Computed values

PBE+D4 gives In4SSe2Te in P3m1 a lowest optical-branch frequency at the BZ center (negative for an imaginary mode) of 18.88 cm-1.
GGA-PBEsol predicts that TiGeO4 in Cmmm (+0.5% biaxial strain in the (010) plane) has a volume of 10.0 Å3/atom.
MACE-MPA-0 (machine-learned potential) predicts that LiOSY in P3m1 (remark: without LO-TO splitting) has a top zone-centre optical mode of 470 cm-1.
GGA-PBEsol predicts that HfO6Sr2Zr in I4/m ((110) plane strained biaxially by -3%) has a lattice constant c of 8.048 Å, a density of 6.891 g/cm³, an average nearest-neighbor distance of 2.133 Å, a shortest bond length from O to its first coordination sphere of 2.008 Å, a longest O bond length in the first coordination shell of 2.119 Å and an εzz (z normal to the (110) plane) of 1.857 %.
GGA-PBE gives C14 ScFe2 in P63/mmc (no spin) an average DOS within approximately ±0.4 eV of the Fermi level of 1.502 states/eV per atom.
PBE+U predicts that Al4Cu4Ga4Gd in I4/mmm has a total magnetic moment per atom of 0.00 Bohr magnetons per atom.
GGA-PBE predicts that Cu2O4SnZn in P-3m1 has a volume of 13.9 Å3/atom.
PET-OMat-S (machine-learned potential) gives Ag2CuIn in P3m1 a volume of 18.3 Å3/atom.
GGA-PBEsol gives As2GaIn3P2 in Amm2 (at p = 0.5 GPa) a volume of 25.2 Å3/atom.
r²SCAN predicts that ordered ZnS0.8Se0.2 in I-4m2 has an average electron effective mass of 0.18 mₑ.
PBE+U predicts that CdO in Fm-3m has a volume of 13.4 Å3/atom. As measured, CdO (Fm-3m) has a volume of 12.94 Å³/atom (diffraction).
PET-MAD-S 1.6 (machine-learned potential) gives N3VZr2 in P-6m2 a volume of 11.1 Å3/atom.
GGA-PBEsol gives BiSbS3 in C2 (+3% biaxial strain in the (001) plane, other dimensions held) a hole effective mass mh* harmonically averaged over directions of 0.720 mₑ, an E(ε) − E(0) of 5.343 meV per atom and a mean in-plane normal stress in the tension-positive convention of 1.072 GPa.
PET-OMat-S (machine-learned potential) predicts that Co2Li3NiO6 in C2/m ((001) plane strained biaxially by -1.6%) has a volume of 8.2 Å3/atom.
LDA gives Al4In2NSb5 in P3m1 (with the lattice vectors of In2Ga4NSb5) an average DOS within approximately ±0.4 eV of the Fermi level of 0.155 states/eV per atom.
r²SCAN predicts that α2-GaTi3 ((0001) plane strained biaxially by +0.75%) has an E(ε) − E(0) of 1.401 meV per atom and a mean in-plane normal stress in the tension-positive convention of 1.852 GPa.
GGA-PBE predicts that MoN3Nb2 in P-6m2 (at p = 4 GPa) has a theoretical E_gap of 0.00 eV.
PBE+D3(BJ) predicts that S3SeSnTa in P3m1 has an enthalpy of formation of -0.73 eV/atom.
r²SCAN predicts that LiPSe2 in Cm has a lowest optical-branch frequency at the BZ center (negative for an imaginary mode) of 70.68 cm-1.
LDA gives zirconium(IV) sulfide in P-3m1 a lowest optical-branch frequency at the BZ center (negative for an imaginary mode) of 162.5 cm-1.
HSE06@PBE predicts that silicon nitride in I-43d (with the lattice vectors of Ge3N4) has a theoretical E_gap of 3.89 eV. When unstrained Si3N4 (amorphous) is measured, the band gap is 5.0 eV (298 K).
GGA-PBEsol gives ordered Ta0.5Nb0.5C in P4/mmm (remark: doubtful: it includes the strain energy of another functional's geometry) an enthalpy of formation of -0.65 eV/atom.
GGA-PBEsol predicts that RuNi2Cu2 in C2/m has a total magnetic moment per atom of 0.37 Bohr magnetons per atom.
rev-vdW-DF2 predicts that Ge2SbScTe5 in P3m1 ((0001) plane strained biaxially by -3%) has a unit cell dimension a of 4.087 Å, a lattice constant c of 17.47 Å, a density of 6.240 g/cm³, an average nearest-neighbor distance of 2.901 Å, a shortest bond length from Sb to its first coordination sphere of 2.948 Å and a longest Sb bond length in the first coordination shell of 3.254 Å.